DFT results

HSE06 hybrid DFT predicts that NaGaAs [C2/m] (-2% biaxial strain in the (001) plane) has a lowest optical phonon at the zone centre (negative if imaginary) of 81.04 cm⁻¹.

HSE06 hybrid DFT gives the Mg-Pt-Al compound MgPt2Al [#123] a formation energy of -1.12 eV/atom.

r2SCAN+SOC gives the rubidium lithium iridium bromide Rb2LiIrBr6 [#164] (under biaxial strain of -1.2% in the (11-20) plane) a volume of 30.0 Å³/atom.

PET-MAD-S 1.6 (machine-learned potential) predicts that B6P2AsSb3 [#156] (remark: without LO-TO splitting) has a highest zone-center phonon frequency of 767 cm-1.

DFT (PBEsol) gives Pb2Sb2O4BrCl [#38] (under uniaxial strain of +1.6% in the [001] direction, other dimensions fixed) a lowest optical phonon at the zone centre (negative if imaginary) of 57.70 cm⁻¹, a mean electronic relative permittivity of 6.086 and a long-wavelength refractive index (mean over directions) of 2.467.

HSE06 hybrid DFT gives the niobium rhodium bismuth antimonide Nb4Rh4Bi3Sb [#215] a net magnetic moment of 0.33 μB/atom.

r2SCAN meta-GGA gives the magnesium yttrium carbide MgY3C [#221] a calculated band gap of 0.00 eV.

vdW-DF3-opt2 predicts that Cu3Ge (tricopper germanide) [#221] has a formation energy of 0.02 eV/atom.

r2SCAN+rVV10+SOC gives the iridium rhodium zinc silicide IrRhZnSi [#216] a formation energy of -0.56 eV/atom.

PET-OMAD-S (machine-learned potential) predicts that wurtzite indium monoantimonide (under biaxial strain of -4.5% in the (0001) plane) has a volume of 32.5 Å³/atom. Experimentally, unstrained InSb (F-43m) has a volume of 34.12 Å³/atom (diffraction).

HSE12 gives CdAg2GeS4 [#82] (at the lattice parameters of Ag2ZnGeS4) a calculated smallest direct gap of 2.449 eV. In the lab, unstrained CdAg2GeS4 (orthorhombic, Pna2_1, Pna21) shows a band gap of 2.32 eV.

HSE06 hybrid DFT gives SrAsH [P21/m] (-0.8% biaxial strain in the (010) plane) (remark: without LO-TO splitting) a highest zone-center phonon frequency of 2001 cm-1.

DFT (PBEsol) gives CaYGe2 [Amm2] a lowest optical phonon at the zone centre (negative if imaginary) of 92.92 cm⁻¹, an electron-phonon coupling constant λ of 0.386 and an electrons' mean free path at 300 K of 5.341 nm.

r2SCAN+SOC gives the magnesium mercury zinc selenide Mg2HgZn2Se5 [#160] (uniaxial [11-20] strain of +3%) an energy relative to the unstrained cell of 3.774 meV/atom and a uniaxial stress, positive in tension of 1.571 GPa.

PET-OMAD-S (machine-learned potential) predicts that CdZn3Se2STe [Cm] has a lowest optical phonon at the zone centre (negative if imaginary) of 50.46 cm⁻¹.

r2SCAN meta-GGA gives Zr2AgAl2 [P4/mbm] a density of 5.988 g/cm³, a mean distance to the nearest neighbour of 2.691 Å, a lattice constant a of 6.656 Å, a lattice constant c of 4.310 Å and a mean distance from the Ag site to its 4 nearest neighbours of 2.582 Å.

r2SCAN meta-GGA gives the Ta-Pt compound Ta5Pt [#65] a formation energy of -0.25 eV/atom.

r2SCAN+D3(BJ) gives the strontium lanthanum silicide SrLaSi2 [#63] a density of states within about 0.2 eV of the Fermi level of 0.549 states/eV per atom.

GFN1-xTB (tight binding) predicts that ordered Sn0.25Si0.75 [#160] (under biaxial strain of +0.8% in the (0001) plane) has a volume of 24.4 Å³/atom.

r2SCAN meta-GGA gives the scandium bismuth gallium oxide ScBi5Ga2O2 [#139] a formation energy of -0.32 eV/atom.

PET-OMAD-S (machine-learned potential) gives BeCd2SeTe2 [#156] a volume of 27.9 Å³/atom.

HISS gives the copper silver silicide Cu5AgSi [#123] (at the lattice parameters of Pd5AgSi) a calculated band gap of 0.00 eV.

r2SCAN meta-GGA predicts that ordered K1.25Li0.75O [#215] (remark: doubtful) has a hole mass (harmonic mean over directions) of 7.385 m_e.

r2SCAN meta-GGA predicts that the Ta-Al-Sn compound Ta6AlSn [#200] has a formation energy of -0.11 eV/atom.